DFT results

Calculations on AsLi$_{2}$PSr$_{2}$ in P-6m2 with r2SCAN yield a calculated minimum direct band gap of 1.769 eV.
Calculations on Ag$_{3}$S$_{2}$Se$_{2}$V in Cmm2 with HSE06 yield a calculated minimum direct band gap of 1.831 eV and a reciprocal of the direction-averaged inverse hole effective mass of 0.660 m_e.
Calculations on Br$_{5}$IRb$_{2}$Zr in I4mm with evGW@r²SCAN yield a calculated minimum direct band gap of 5.529 eV.
With SCAN, we obtain for ScAlN2 in P-4m2 (at 1.5 GPa) a calculated minimum direct band gap of 3.354 eV.
Calculations on Ag2InGaTe4 in I-4 (at 8 GPa) with HSEsol yield a calculated minimum direct band gap of 1.533 eV. As measured, AgGa0.5In0.5Te2 (alloy, I-42d) has a band gap of 1.14 eV (film, optical absorption).
Calculations on PbMgCs2Te4 in I-42m, #121 with evGW@r²SCAN yield a calculated minimum direct band gap of 1.914 eV.
Calculations on AsI$_{6}$Li$_{2}$Tl in R-3 with optB88-vdW yield a calculated minimum direct band gap of 1.910 eV.
Calculations on monoclinic Ga$_{2}$O$_{3}$ with HSE06 yield a calculated minimum direct band gap of 4.144 eV. In the lab, Ga2O3 (C2/m) shows a smallest direct gap of 4.9 eV (β, ARPES).
Calculations on O$_{6}$SSnSr in P312 with DSH yield a calculated minimum direct band gap of 6.684 eV.
Calculations on LiCdPTe4 in I-4 (-2.4% uniaxial strain along [110], other dimensions held) with HSE06 yield a calculated minimum direct band gap of 1.840 eV, an elastic strain energy of 1.660 meV per atom and an axial stress under uniaxial loading (tensile positive) of -0.653 GPa.
Calculations on CsKLuInCl6 in R3, #146 with LDA yield a calculated minimum direct band gap of 3.367 eV.
With HSE06, we obtain for SrSnTe2 in Cm a calculated minimum direct band gap of 1.063 eV.
Calculations on Ag$_{2}$GeTe$_{4}$Zn in I-4 with DSH yield a calculated minimum direct band gap of 0.964 eV.
Calculations on Cd$_{3}$SnTe$_{4}$ in I-42m with HSE06 yield a calculated minimum direct band gap of 2.031 eV.
With HSE06, we obtain for AlAs$_{3}$Ga$_{2}$ in Pmm2 a calculated minimum direct band gap of 1.750 eV.
With PBEsol, we obtain for Ba$_{2}$Br$_{3}$H$_{3}$O$_{3}$Sr in R3 a calculated minimum direct band gap of 4.108 eV.
With SCAN, we obtain for delafossite AgAlO$_{2}$ in R-3m a calculated minimum direct band gap of 3.242 eV.
With r2SCAN, we obtain for C$_{6}$CdCs$_{2}$FeN$_{6}$ in Fm-3m (at 8 GPa) a calculated minimum direct band gap of 5.237 eV.
Calculations on H$_{4}$I$_{3}$NSn in R3 with PBEsol yield a calculated minimum direct band gap of 1.309 eV.
With DD-RSH-CAM+SOC, we obtain for Ba$_{3}$O$_{2}$P$_{2}$Se$_{6}$ in P-3m1 (-1.5% biaxial strain in the (0001) plane) a calculated minimum direct band gap of 2.510 eV.
Calculations on Br$_{3}$ClGeTl$_{2}$ in Immm with HSE06 yield a calculated minimum direct band gap of 1.727 eV.
With DD-r²SCANH, we obtain for S$_{3}$Se$_{3}$Sn$_{2}$Ti in P3m1 a calculated minimum direct band gap of 1.014 eV.
With r2SCAN, we obtain for AsGaIn$_{2}$P$_{2}$ in Imm2 a calculated minimum direct band gap of 0.963 eV.
Calculations on CdMg$_{2}$S$_{2}$Se$_{4}$Zn$_{3}$ in P1 (-4.5% biaxial strain in the (100) plane) with DD-RSH-CAM yield a calculated minimum direct band gap of 3.379 eV.